We ran DFT (PBEsol) on IrSn4 (space group Ccce) (-2% uniaxial strain along [001]) and found that its cell volume per atom is 22.5 Å³ per atom. When unstrained IrSn4 (I41/acd) is measured, the volume is 22.66 Å³/atom (diffraction).
We ran rMS-RPBEl on hexagonal Be₃N₂ (beryllium nitride) (space group P6₃/mmc) (biaxially strained by +1.5% in the (0001) plane) and found that its cell volume per atom is 7.1 Å³ per atom. When unstrained Be3N2 (Ia-3) is measured, the volume is 6.75 Å³/atom (diffraction).
When Pt4Cu5Al3 (space group P3m1) is calculated with hybrid DFT (HSE06), the cell volume per atom is 13.6 Å³ per atom.
We ran DFT (PBEsol) on tetragonal CdSiP₂ (space group P4̄m2) and found that its cell volume per atom is 21.0 Å³ per atom.
We ran rev-vdW-DF2 on orthorhombic ZrSiC₂ (space group Pmm2) and found that its cell volume per atom is 12.6 Å³ per atom.
When rhombohedral Ti₂ZnN (titanium zinc nitride) (space group R3̄m) is calculated with DFT (PBEsol), the cell volume per atom is 12.7 Å³ per atom.
We ran EAM (force field) on tetragonal WCu₃Ni₄ intermetallic (space group I4/mmm) and found that its cell volume per atom is 11.7 Å³ per atom.
When Hf6CN2 (space group P-31m) (-1.5% biaxial strain in the (10-10) plane) is calculated with DFT (PBEsol), the cell volume per atom is 15.1 Å³ per atom.
When orthorhombic TaSe₅ (tantalum selenide) (space group Cmcm) (at 1.5 gigapascals) is calculated with HSE06+D3(BJ), the cell volume per atom is 22.2 Å³ per atom.
When orthorhombic Fr₃CsBrCl₃ (space group Amm2) is calculated with PET-MAD-S 1.6 (machine-learned potential), the cell volume per atom is 46.1 Å³ per atom.
We ran DFT (PBEsol) on trigonal Cr₂Se₃ (chromium selenide) (space group P3̄1c) (biaxially strained by +1% in the (0001) plane) and found that its cell volume per atom is 19.5 Å³ per atom. Experimentally, unstrained Cr2Se3 (R-3) has a volume of 19.49 Å³/atom (diffraction).
We ran PET-OMAD-S (machine-learned potential) on trigonal Ti₃MoAl₂ intermetallic (space group P3̄m1) (-1.5% uniaxial strain parallel to [0001]) and found that its cell volume per atom is 15.5 Å³ per atom.
We ran HISS on monoclinic CaZnAs (calcium zinc arsenide) (space group C2/m) and found that its cell volume per atom is 22.9 Å³ per atom.
We ran MACE-MPA-0 (machine-learned potential) on monoclinic Mg₂Cd₂ZnS₅ (magnesium cadmium zinc sulfide) (space group Cm) and found that its cell volume per atom is 23.7 Å³ per atom.
We ran DFT (PBEsol) on trigonal B₆NP₄As (space group P3m1) (at 5 gigapascals) and found that its cell volume per atom is 10.7 Å³ per atom.
When tetragonal HfTaV₂Ge₂ (hafnium tantalum vanadium germanide) (space group P4mm) is calculated with vdW-DF-cx, the cell volume per atom is 15.4 Å³ per atom.
When monoclinic KTlO (potassium thallium oxide) (space group C2/m) (-2.4% uniaxial strain parallel to [010]) is calculated with PET-OMat-S (machine-learned potential), the cell volume per atom is 24.6 Å³ per atom. Experimentally, unstrained KTlO (C2/m) has a volume of 23.41 Å³/atom (diffraction).
When rhombohedral Pb₃SnMgTe₅ (lead tin magnesium telluride) (space group R3m) is calculated with DFT (PBEsol), the cell volume per atom is 31.5 Å³ per atom.
When orthorhombic CuAlS₂ (copper aluminum sulfide) (space group Pmn2₁) is calculated with SevenNet-0 (machine-learned potential), the cell volume per atom is 19.8 Å³ per atom. Experimentally, CuAlS2 (I-42d) has a volume of 18.57 Å³/atom (diffraction).
When monoclinic LiBiO₂ (lithium bismuth oxide) (space group P2₁/m) is calculated with r2SCAN+D3(BJ), the cell volume per atom is 14.2 Å³ per atom. In the lab, LiBiO2 (Ibam) shows a volume of 14.51 Å³/atom (diffraction).
When trigonal Tl₂LiCrH₆ (thallium lithium chromium hydride) (space group P3̄m1) is calculated with DFT (PBEsol), the cell volume per atom is 12.5 Å³ per atom.
When rhombohedral Ag₃Ru₄ intermetallic (space group R3̄m) is calculated with DFT (PBEsol), the cell volume per atom is 14.8 Å³ per atom.
When ReCl6 (space group P-31m) is calculated with rev-vdW-DF2, the cell volume per atom is 23.6 Å³ per atom.
When YFeIrSi2 (space group I-4m2) (-2% biaxial strain in the (001) plane) is calculated with HISS+SOC, the cell volume per atom is 15.0 Å³ per atom.
When monoclinic Li₂Ga₂SiS₆ (space group Cc) is calculated with hybrid DFT (HSE06), the cell volume per atom is 20.8 Å³ per atom.
When tetragonal Sr₃HfGeO₇ (space group I4mm) is calculated with DFT (PBEsol), the cell volume per atom is 13.4 Å³ per atom.
We ran TM on tetragonal CdCuTiSe₄ (cadmium copper titanium selenide) (space group I4̄) and found that its cell volume per atom is 24.7 Å³ per atom.
We ran rev-vdW-DF2 on orthorhombic SnAsSe (space group Pnna) and found that its cell volume per atom is 29.1 Å³ per atom.
We ran DFT (r2SCAN) on tetragonal Ir₈Ge (iridium germanide) (space group I4/mmm) (biaxially strained by +3% in the (110) plane) and found that its cell volume per atom is 14.7 Å³ per atom.
We ran MEAM (force field) on β-TiPt and found that its cell volume per atom is 16.1 Å³ per atom. As measured, it has a volume of 16.26 Å³/atom (diffraction).
We ran DFT (PBEsol) on orthorhombic Ti₂N₂S (space group Cmc2₁) (-2% uniaxial strain parallel to [001]) and found that its cell volume per atom is 17.5 Å³ per atom.
When tetragonal CaMgGa₂Al intermetallic (space group I4̄m2) is calculated with optPBE-vdW, the cell volume per atom is 21.4 Å³ per atom.